Formula, Space group, Case, Theory, Remark, Result, experiment
Ge1 S8 Sb2 Sc2 Sn1, C222, under biaxial strain of +3% in the (001) plane, DFT-PBEsol, -, a-axis lattice constant 7.817 Å; b 11.03 Å; c lattice constant 7.423 Å; crystal density 4.055 g cm⁻³; ⟨d_NN⟩ 2.604 Å; shortest Ge nearest-neighbour distance 2.607 Å, -
Hf2 Nb3, Fmmm, -, MS2, -, N(E) within ~0.2 eV of E_F 1.571 states/eV per atom, -
PbSi3C2Ge2, P3m1, -, GFN1-xTB (tight binding), -, lowest Γ-point phonon frequency excluding acoustic modes (imaginary reported as negative) 31.66 1/cm, -
rutile-type calcium bromide, -, P = 2 GPa, GLLB-SC, -, "calculated direct gap E_g,dir 8.023 eV", -
HfTiSi2O8, I-4m2, -, DFT-PBE, -, average volume per atom 10.6 A^3/atom, -
hafnium nitride (HfN), P63/mmc, under biaxial strain of +0.5% in the (0001) plane, DFT-r2SCAN, doubtful, avg. Fermi velocity v_F 5.016 10⁵ m/s, -
Au2 Zn1, Fd-3m, -, PET-MAD-S 1.6 (machine-learned potential), -, average volume per atom 18.7 A^3/atom, -
ZnO, P63/mmc, -, DFT (LDA), -, energy relative to zinc blende 279.8 meV per atom, -
Al2 As4 Ga3 In1 P2, P1, "P1-ordered, unlike-pair fraction 43%", DFT-HSE06, -, calculated energy gap 1.87 eV, -
TiO2, P3221, -, DFT-PBEsol, -, relative total energy (P3121 phase taken as zero) 0.00 meV per atom, -
CoB, Pnma, +2.4% uniaxial strain along [010], PET-OMat-S (machine-learned potential), -, average volume per atom 7.9 A^3/atom, unstrained CoB (Pnma): volume = 7.86 Å³/atom (diffraction)
P6 Ta5, P63/mcm, +3% axial strain in the [11-20] direction, DFT-PBE, -, average Poisson strain -0.764 %, -
Al3 As2 P1, P3m1, P = 4 GPa, GW (G₀W₀@LDA), -, "calculated direct gap E_g,dir 2.818 eV", -
BaPbZr2O6, Pmm2, -, DFT-PBEsol, -, formation energy per atom -2.96 eV/atom, -
Ir1 Ni2 Pd1 Si4, Pm, -, PET-OMat-S (machine-learned potential), -, Hill shear modulus 72.86 GPa; E_VRH 191.2 GPa, -
Al5 As5 In2 Sb2, Cm, in the Ga2Al5As5Sb2 lattice, DFT-PBEsol, -, lowest Γ-point phonon frequency excluding acoustic modes (imaginary reported as negative) 13.14 1/cm, -